Formula, Symmetry, System, lab value, Functional, Remark, Result
CdHg₃Te₄, No. 121, -, -, r²SCAN, -, E_f -0.3 eV per atom
Sc2HfInC, P4/mmm, +1.5% uniaxial strain along [110], -, r²SCAN, -, a 4.550 Å; unit cell dimension c 4.503 Å; ρ 7.042 g/cm³; ⟨d_NN⟩ 2.448 Å; minimum first-shell coordination distance d_min of In 3.188 Å; longest In bond length in the first coordination shell 3.246 Å
HfPdNi₂Ge₂, No. 99, -, -, vdW-DF2, doubtful: it includes the strain energy of another functional's geometry, E_f -0.2 eV per atom
Sr₂AuN, No. 166, -, -, PBEsol, doubtful: two programs disagree under PBEsol, orientationally averaged effective hole mass (harmonic average) 2.022 m₀
Nb₄AlC₂P, No. 187, -, -, PET-MAD-S 1.6 (machine-learned potential), without LO-TO splitting, highest Γ-point phonon frequency 589 1/cm
Rb2TeCl2Br4, I4/m, -, -, r²SCAN, -, volume 34 Å^3/atom
InGa₃BSb₅, No. 160, -, -, MACE-MPA-0 (machine-learned potential), -, E_f 0.1 eV per atom
ZnSiF₆, No. 148, -, -, AM05, -, calculated lowest direct band-gap energy E_dir 6.097 eV
27R-SiC, -, [11̄00] axis strained uniaxially by -3%, "unstrained SiC (3C (zinc blende), F-43m): highest zone-centre phonon = 797.5 cm⁻¹ (292 K, FTIR reflectance)", MACE-MPA-0 (machine-learned potential), without LO-TO splitting, highest Γ-point phonon frequency 879 1/cm
RbYS2, R3m, -, "RbYS2 (R-3m): volume = 26.95 Å³/atom (302 K, diffraction)", WC, -, volume 27 Å^3/atom
Li₄CaAs₂, No. 166, -, -, GAM, doubtful, average electronic part of the relative permittivity 10.45; directionally averaged long-wavelength refractive index 3.233
BaPt₂Zn₂, No. 139, -, -, r²SCAN+SOC, -, "near-Fermi-level density of states (DOS, window half-width ≈ 0.2 eV) 0.369 states/eV per atom"
CdHg₆Te₇, No. 160, -, -, PBEsol, -, polycrystalline shear modulus in the Voigt-Reuss-Hill approximation 14.02 GPa; Young's modulus E in the Hill approximation 37.83 GPa; elastic modulus C11 65.25 GPa; elastic modulus C12 32.75 GPa; elastic modulus C13 28.05 GPa; elastic modulus C33 69.03 GPa
HfZrSn₂S₈, No. 12, -, -, MACE-MPA-0 (machine-learned potential), -, lowest optical phonon frequency at Γ (imaginary shown as negative) 48.41 1/cm
CaRh₂GaGe, No. 107, -, -, HSE06, -, calculated electronic band gap 0.0 eV
Zn₂SeTe, No. 122, -, -, PET-OMat-S+D3(BJ) (machine-learned potential), -, polycrystalline shear modulus in the Voigt-Reuss-Hill approximation 23.86 GPa; Young's modulus E in the Hill approximation 62.50 GPa; elastic modulus C11 74.20 GPa; elastic modulus C12 44.88 GPa; elastic modulus C13 45.40 GPa; elastic modulus C33 72.54 GPa
W, Im-3m, -, "plasma energy = 6.2 eV (295 K, Drude fit); W (Im-3m): product of resistivity and mean free path = 10.1 10⁻¹⁶ Ω m² (film, by Fuchs' model, Fuchs-Sondheimer fit of resistivity against thickness)", rev-vdW-DF2, -, "near-Fermi-level density of states (DOS, window half-width ≈ 0.4 eV) 0.494 states/eV per atom; direction-averaged Drude plasma frequency 7.747 eV; ⟨ρλ⟩ (orientational average) 8.035 10⁻¹⁶ Ω m²"
Rb₆Au₂IBr₃, No. 5, -, -, r²SCAN, -, average nearest-neighbor distance at the 6-coordinate Rb site 3.513 Å
epsilon-FeSi-type NiSi, -, -, "NiSi (Pnma): highest zone-centre phonon = 398 cm⁻¹ (film, Raman scattering at room temperature)", PBEsol, without LO-TO splitting, highest Γ-point phonon frequency 383 1/cm
HgCd₃S₂Se₂, No. 25, -, -, HLE17, -, calculated lowest direct band-gap energy E_dir 1.215 eV
K₂HgSiS₄, No. 121, -, -, r²SCAN, -, E_f -0.9 eV per atom
hcp Ru, P63/mmc, -, volume = 13.57 Å³/atom (diffraction), rMS-RPBEl, -, volume 13 Å^3/atom
CsK₂At₃, No. 164, -, -, N12, -, volume 53 Å^3/atom
Mg₄ZrSnO₈, No. 10, -, -, rigid-ion Morse (force field), -, transverse acoustic velocity v_T in polycrystalline form 3.968 km s⁻¹; elastic Debye temperature θ_D 585.5 K